InScN2 in P3m1 by DFT-PBE → electron effective mass m* 0.20 m_e
HfZrO4 in Pc, +0.75% biaxial strain in the (010) plane by DFT-PBE → a-axis lattice constant 5.114 Å, b-axis lattice constant 5.268 Å, c lattice constant 5.143 Å, density 8.000 g cm⁻³, mean nearest-neighbour (NN) spacing 2.078 Å, shortest Zr–neighbor distance in the first coordination shell 2.058 Å
In6PAs5 in Pm, shear strain of +4.5% between the [001] and [100] directions by DFT-HSE06 → computed band gap 0.42 eV
Sn3PbS2Se2, sheet, ε_biax = +3% in plane by DFT-PBEsol → computed minimum direct band gap 1.225 eV
Pb2ZrRuO6 in C2/m by DFT-PBE → average DOS within approximately ±0.2 eV of the Fermi level 0.298 states/eV per atom, near-E_F spin polarization -97.55 %, maximum atom-resolved spin moment 1.380 μ_B
TiV2NbO8 in Pm, uniaxial strain ∥ [001]: -3% by DFT-PBEsol → net spin moment 0.21 μB/atom
Ag3Zn3Sn2 in Pmm2 by DFT-r2SCAN (remark: doubtful) → average DOS within approximately ±0.2 eV of the Fermi level 0.304 states/eV per atom
MnPt2Ni9 in P-3m1 by DFT-r2SCAN → computed band gap 0.00 eV
wurtzite aluminum phosphide in P63mc by DFT-PBEsol → bulk modulus B 87 GPa; vs experimental value: AlP (F-43m): bulk modulus 95 GPa
titanium orthosilicate (TiSiO4) in I41md, at the lattice parameters of GeSiO4 by DFT-r2SCAN → hole effective mass (harmonic mean over directions) 1.595 m_e
CsAgO in I4/mmm, at 4 GPa by PBE+D3(BJ) → volume 23.6 Å³/atom; vs experimental value: CsAgO (I4/mmm) at ambient pressure: volume 26.96 Å³/atom (diffraction)
Sc2Sb4Te9, sheet by HSEsol → electron affinity χ 4.08 eV
PtPd2NiSi4 in Pm by DFT (LDA) → formation energy -0.64 eV atom⁻¹
Cs2PdF6 in Fm-3m, +2% uniaxial strain along [111] by WC → electron effective mass m* 4.00 m_e
PtMg2 in Fm-3m, at the lattice parameters of PtIn2 by DFT-PBE → mean nearest-neighbour (NN) spacing 2.806 Å, average nearest-neighbor distance at the 4-coordinate Mg site 2.806 Å
β-silicon nitride, initialized in the P63/m phase by DFT (LDA) → computed minimum direct band gap 4.346 eV; vs experimental value: Si3N4 (c (cubic), Fd-3m): band gap 4.8 eV